DFT results

GW (G0W0 from PBEsol) run on trigonal TiCaO2S [#156] finished: calculated bandgap energy = 2.84 eV
rev-vdW-DF2 run on hexagonal Bi2MoWI2 [#187] finished: calculated bandgap energy = 0.00 eV
GGA-PBE run on orthorhombic Ga4PAs3 [#25], fixed Al4PAs3 cell finished: calculated bandgap energy = 0.50 eV; vs experiment: Ga4PAs3 (alloy, F-43m): band gap 1.72 eV (film, photoluminescence)
GGA-PBE run on Mn2PAs [Pmc21], -0.75% biaxial strain in the (001) plane finished: calculated bandgap energy = 0.00 eV
HSE06@PBE run on rhombohedral ReK2Cl3Br3 [#160], +4.5% shear, axes [0001] and [1-100] finished: calculated bandgap energy = 2.57 eV
HSE06 run on hexagonal PbCdSe2 [#187], fixed CdSnSe2 cell finished: calculated bandgap energy = 0.00 eV
GGA-PBE run on LaZnNO [P4/nmm] finished: calculated bandgap energy = 1.51 eV
GW (G0W0 from PBE) run on trigonal AlIn2P2As [#156] finished: calculated bandgap energy = 0.90 eV
GW (G0W0 from PBE) run on trigonal ZnMg2O3 [#164] finished: calculated bandgap energy = 5.03 eV
PBE+D3(BJ) run on Mo3ReS8 [P-6m2], +1.6% biaxial strain in the (0001) plane finished: calculated bandgap energy = 0.00 eV
HSE06@PBE run on NaCl-type barium sulfide finished: calculated bandgap energy = 3.01 eV; vs experiment: band gap 3.81 eV (NaCl type, single crystal, 2 K, indirect, X conduction band to Γ valence band)
GGA-PBE run on tetragonal Zr2BaPbO6 [#123], uniaxial strain ∥ [100]: -1% finished: calculated bandgap energy = 3.32 eV